## WMn4Ru (F-43m)
r2SCAN+rVV10 results
remark: doubtful: the average over energy may be far from the value at the Fermi level itself, and can even change the other way
DOS near E_F (about ±0.4 eV): 1.189 states/eV per atom

## FeIr3 (Pm-3m)
BEEF-vdW results
DOS near E_F (about ±0.4 eV): 1.202 states/eV per atom
spin polarization near the Fermi level: 18.84 %
maximum atom-resolved spin moment: 2.617 Bohr magnetons

## VW5N6 (P-6m2), carbon-for-nitrogen substitution (site 1 of 3), 1 in 24
r²SCAN results
DOS near E_F (about ±0.4 eV): 0.469 states/eV per atom

## Ba6Pt2PdAu (R3)
optPBE-vdW results
DOS near E_F (about ±0.4 eV): 0.622 states/eV per atom

## LaRh2B2N (I4/mmm)
SG4 results
DOS near E_F (about ±0.4 eV): 0.181 states/eV per atom

## LaFeAl11 (P-1)
HSE results
DOS near E_F (about ±0.4 eV): 0.366 states/eV per atom

## D019 Fe3Ge (P6_3/mmc)
HSE results
DOS near E_F (about ±0.4 eV): 0.352 states/eV per atom
spin polarization near the Fermi level: -26.61 %
maximum atom-resolved spin moment: 2.854 Bohr magnetons
measured: ordered moment 2 μB (hexagonal kagome, Mn3Sn type, for Fe)

## Mn4Pd5Ag (P4/mmm), Fe substituting for Mn (next to 1 Ag, 5 Mn and 8 Pd), 25% Fe
HSE03 results
remark: not the ground state
DOS near E_F (about ±0.4 eV): 0.339 states/eV per atom
spin polarization near the Fermi level: -27.74 %
total magnetization of the cell: 18.45 Bohr magnetons
maximum atom-resolved spin moment: 4.491 Bohr magnetons

## Nb8FeS9 (P1), middle pair
GGA-PBEsol results
DOS near E_F (about ±0.4 eV): 0.553 states/eV per atom

## Ta2W3Mo2 (C2/m), scandium-for-tantalum substitution, 25% Sc
GGA-PBEsol results
DOS near E_F (about ±0.4 eV): 0.544 states/eV per atom

## Ge7C (R3m), neutral vacant germanium site (site 1 of 3), under -1.6% of biaxial strain in the (111) plane, 32-atom cell
DFT-LDA results
DOS near E_F (about ±0.4 eV): 0.274 states/eV per atom

## PtAuGa2 (P-3m1)
r2SCAN+SOC results
DOS near E_F (about ±0.4 eV): 0.339 states/eV per atom

## SrCa5Zn6 (Cmmm)
BEEF-vdW results
DOS near E_F (about ±0.4 eV): 0.692 states/eV per atom

## Ti2Pt3Cu3 (R32), zinc-for-platinum substitution, 1 in 12
HSE results
DOS near E_F (about ±0.4 eV): 0.227 states/eV per atom

## CaNiGe (P4/nmm)
GGA-PBEsol results
DOS near E_F (about ±0.4 eV): 0.737 states/eV per atom

## Nb6Mn5Ru (Immm)
r²SCAN results
DOS near E_F (about ±0.4 eV): 0.442 states/eV per atom